crystal	symmetry	method	result	expt.
cubic Cs$_{3}$(BH$_{4}$)(B$_{12}$H$_{12}$)	P23	r2SCAN	pressure derivative of the band gap 284 meV/GPa; calculated band gap volume deformation potential -3.28 eV; calculated hydrostatic deformation potential of the lowest direct gap (dE/d ln V) -3.28 eV; modulus of hydrostatic compression 11.5 GPa	-
monoclinic InCr$_{2}$F$_{6}$	C2	r2SCAN+U	pressure derivative of the band gap -33.2 meV/GPa; calculated band gap volume deformation potential 0.99 eV; calculated hydrostatic deformation potential of the lowest direct gap (dE/d ln V) 0.99 eV; volume dependence of the magnetic moment, ∂ln m/∂ln V 0.01; modulus of hydrostatic compression 29.6 GPa	-
cubic Gd$_{3}$Bi$_{5}$O$_{12}$	I$\bar{4}$3m	r2SCAN	pressure derivative of the band gap -27.5 meV/GPa; calculated band gap volume deformation potential 1.83 eV; calculated hydrostatic deformation potential of the lowest direct gap (dE/d ln V) 1.79 eV; volume dependence of the magnetic moment, ∂ln m/∂ln V 0.01; modulus of hydrostatic compression 66.5 GPa	-
triclinic C$_{11}$H$_{10}$CdN$_{2}$O$_{5}$	P$\bar{1}$	r2SCAN+rVV10	pressure derivative of the band gap -182 meV/GPa; calculated band gap volume deformation potential 2.73 eV; calculated hydrostatic deformation potential of the lowest direct gap (dE/d ln V) 2.73 eV; modulus of hydrostatic compression 15.0 GPa	-
rhombohedral InMoF$_{6}$	R$\bar{3}$	r2SCAN+U	pressure derivative of the band gap -9.4 meV/GPa; calculated band gap volume deformation potential 0.19 eV; calculated hydrostatic deformation potential of the lowest direct gap (dE/d ln V) 0.52 eV; volume dependence of the magnetic moment, ∂ln m/∂ln V 0.00; modulus of hydrostatic compression 20.2 GPa	-
trigonal InGeO$_{3}$	P$\bar{3}$1m	r2SCAN	pressure derivative of the band gap 73.7 meV/GPa; calculated band gap volume deformation potential -8.32 eV; calculated hydrostatic deformation potential of the lowest direct gap (dE/d ln V) -9.74 eV; modulus of hydrostatic compression 113 GPa	-
tetragonal Ba$_{2}$FeO$_{3}$Br	P4/nmm	r2SCAN+U+rVV10	pressure derivative of the band gap 2.2 meV/GPa; calculated band gap volume deformation potential -0.11 eV; calculated hydrostatic deformation potential of the lowest direct gap (dE/d ln V) -0.11 eV; volume dependence of the magnetic moment, ∂ln m/∂ln V 0.04; modulus of hydrostatic compression 51.4 GPa	-
defect spinel Zn$_{2}$Ti$_{3}$O$_{8}$	-	r2SCAN	pressure derivative of the band gap 6.5 meV/GPa; calculated band gap volume deformation potential -0.91 eV; calculated hydrostatic deformation potential of the lowest direct gap (dE/d ln V) -0.86 eV; modulus of hydrostatic compression 140 GPa	-
orthorhombic Rb$_{2}$PtBrCl$_{3}$	Amm2	r2SCAN+rVV10	pressure derivative of the band gap -60.6 meV/GPa; calculated band gap volume deformation potential 0.91 eV; calculated hydrostatic deformation potential of the lowest direct gap (dE/d ln V) 0.91 eV; modulus of hydrostatic compression 15.1 GPa	-
scheelite LuNbO$_{4}$	I4$_{1}$/a	r2SCAN	pressure derivative of the band gap 1.9 meV/GPa; calculated band gap volume deformation potential -0.28 eV; calculated hydrostatic deformation potential of the lowest direct gap (dE/d ln V) -0.68 eV; modulus of hydrostatic compression 150 GPa	-
tetragonal Ba$_{3}$VO$_{5}$	I4/mcm	r2SCAN+U	pressure derivative of the band gap -4.8 meV/GPa; calculated band gap volume deformation potential 0.37 eV; calculated hydrostatic deformation potential of the lowest direct gap (dE/d ln V) 0.48 eV; volume dependence of the magnetic moment, ∂ln m/∂ln V 0.09; modulus of hydrostatic compression 76.5 GPa	-
monoclinic NaCaB$_{5}$O$_{9}$	P2$_{1}$/c	r2SCAN	pressure derivative of the band gap 92.2 meV/GPa; calculated band gap volume deformation potential -5.08 eV; calculated hydrostatic deformation potential of the lowest direct gap (dE/d ln V) -5.08 eV; modulus of hydrostatic compression 55.1 GPa	-
monoclinic Ba$_{3}$CaLa$_{2}$Cu$_{6}$O$_{13}$	Cm	r2SCAN	pressure derivative of the band gap -13.8 meV/GPa; calculated band gap volume deformation potential 1.33 eV; calculated hydrostatic deformation potential of the lowest direct gap (dE/d ln V) 6.74 eV; volume dependence of the magnetic moment, ∂ln m/∂ln V 1.34; modulus of hydrostatic compression 97.0 GPa	-
2H-AlN	-	r2SCAN	pressure derivative of the band gap 42.3 meV/GPa; calculated band gap volume deformation potential -8.89 eV; calculated hydrostatic deformation potential of the lowest direct gap (dE/d ln V) -8.89 eV; modulus of hydrostatic compression 210 GPa	pressure slope of the gap 49 meV/GPa (wurtzite), bulk modulus 200 GPa (polycrystal, ultrasonic)
CsSnI3	P4/mbm	r2SCAN+rVV10	pressure derivative of the band gap -206 meV/GPa; calculated band gap volume deformation potential 3.86 eV; calculated hydrostatic deformation potential of the lowest direct gap (dE/d ln V) 3.86 eV; modulus of hydrostatic compression 18.8 GPa	-
orthorhombic Pb$_{2}$O$_{3}$	Pnma	r2SCAN	pressure derivative of the band gap 9.3 meV/GPa; calculated band gap volume deformation potential -1.18 eV; calculated hydrostatic deformation potential of the lowest direct gap (dE/d ln V) -1.43 eV; modulus of hydrostatic compression 128 GPa	-